Hg$_{2}$In (I4/mmm) by PET-MAD-S 1.6 (machine-learned potential) → mean atomic volume 26.0 Å3/atom
Sn2NCl (R-3m) by optB88-vdW → mean atomic volume 20.9 Å3/atom
titanium monosilicide (Cmmm), -4.5% equibiaxial strain in (001) by PET-OMAD-S (machine-learned potential) → mean atomic volume 13.3 Å3/atom
CoRu (Pm$\bar{3}$m) by MACE-MPA-0 (machine-learned potential) → mean atomic volume 12.5 Å3/atom
Re$_{3}$Mn$_{3}$In$_{2}$C$_{2}$ (P$\bar{4}$m2), -1.5% equibiaxial strain in (001) by MACE-MPA-0 (machine-learned potential) (remark: not the ground state) → mean atomic volume 13.2 Å3/atom
thiospinel cobalt(II,III) sulfide, -0.8% [001] uniaxial strain by PET-MAD-S 1.6 (machine-learned potential) → mean atomic volume 14.0 Å3/atom; vs experimental value: unstrained Co3S4 (Fd-3m): volume 14.91 Å³/atom (diffraction)
rhombohedral elemental antimony by MACE-MPA-0 (machine-learned potential) (remark: doubtful: it relaxed to a cell whose proportions differ from the given one's by over 8%) → mean atomic volume 32.4 Å3/atom; vs experimental value: volume 29.99 Å³/atom (78 K, diffraction)
cubic zinc telluride by PBE → mean atomic volume 29.5 Å3/atom; vs experimental value: volume 28.08 Å³/atom (diffraction)
InGaAsSb (Pmm2), -2.4% [100] uniaxial strain by PBE → mean atomic volume 29.4 Å3/atom
NbTi3Si4 (Pm) by PET-MAD-S 1.6 (machine-learned potential) → mean atomic volume 14.9 Å3/atom
Sn$_{3}$S$_{2}$Se$_{4}$ (P3m1), +1.5% [1$\bar{1}$00] uniaxial strain by PET-OMAD-S+D3(BJ) (machine-learned potential) (remark: doubtful: it relaxed to a cell whose proportions differ from the given one's by over 8%) → mean atomic volume 22.7 Å3/atom
ordered Sn$_{0.25}$Ge$_{0.75}$Te (C2/m), -3.6% [100] uniaxial strain by MACE-MPA-0 (machine-learned potential) → mean atomic volume 28.1 Å3/atom
ordered PbSe$_{0.5}$Te$_{0.5}$ (P2$_{1}$/m) by r²SCAN+rVV10 → mean atomic volume 31.6 Å3/atom
rock-salt zinc(II) selenide by PBEsol → mean atomic volume 18.4 Å3/atom; vs experimental value: ZnSe (F-43m): volume 22.76 Å³/atom (diffraction)
TiO2-II (Pbcn), -1% uniaxial strain along [010] by GFN1-xTB (tight binding) → mean atomic volume 9.1 Å3/atom; vs experimental value: unstrained TiO2 (P42/mnm): volume 10.39 Å³/atom (300 K, diffraction)
HfWO$_{5}$ (Pmn2$_{1}$), under an applied pressure of 6 GPa by PBEsol → mean atomic volume 13.7 Å3/atom
PbBi (C2/m) by PBE → mean atomic volume 35.0 Å3/atom
anatase-type stannic oxide by LDA → mean atomic volume 13.5 Å3/atom; vs experimental value: SnO2 (P42/mnm): volume 11.91 Å³/atom (diffraction)
Cd2ZnSe3 (P3m1) by PBEsol → mean atomic volume 26.2 Å3/atom
TiHf$_{2}$SiO$_{8}$ (Pm) by SevenNet-0+D3(BJ) (machine-learned potential) → mean atomic volume 10.8 Å3/atom
BaSrTi2O6 (I4mm), +1.5% uniaxial strain along [100] by PET-OMAD-S (machine-learned potential) → mean atomic volume 12.3 Å3/atom
YScGa2O6 (P-3m1), +3% biaxial strain in the (10-10) plane by CHGNet 0.3.0 (machine-learned potential) → mean atomic volume 12.4 Å3/atom
ZrTiN$_{2}$O (Cm), -1.6% [100] uniaxial strain by PBEsol → mean atomic volume 10.8 Å3/atom
MgTi$_{2}$O$_{4}$ (Fd$\bar{3}$m), -1% equibiaxial strain in (001) by MACE-MPA-0 (machine-learned potential) → mean atomic volume 11.0 Å3/atom
TaVN2 (P-6m2), -1.2% biaxial strain in the (10-10) plane by PET-MAD-S 1.6 (machine-learned potential) → mean atomic volume 9.6 Å3/atom
YScInN$_{3}$ (P$\bar{3}$m1), ordering with P$\bar{3}$m1 symmetry, 0% of pairs unlike by PBEsol → mean atomic volume 12.7 Å3/atom
Ba$_{2}$ZrTiO$_{6}$ (Pmm2), under an applied pressure of 2 GPa by PET-OMat-S+D3(BJ) (machine-learned potential) → mean atomic volume 13.9 Å3/atom
B2 ScAl (Pm-3m) by PBEsol → mean atomic volume 18.7 Å3/atom
C$_{2}$Si (Imm2) by PET-OMAD-S (machine-learned potential) → mean atomic volume 8.7 Å3/atom
ordered Ga$_{0.2}$Al$_{0.8}$Sb (Imm2), -0.75% equibiaxial strain in (100) by PET-MAD-S 1.6 (machine-learned potential) → mean atomic volume 29.1 Å3/atom
Ba$_{2}$TiNbO$_{6}$ (P4/mmm), -1% equibiaxial strain in (001) by LDA → mean atomic volume 12.6 Å3/atom
Sr2Sn2Se3Te3 (Cm) by PBE → mean atomic volume 33.9 Å3/atom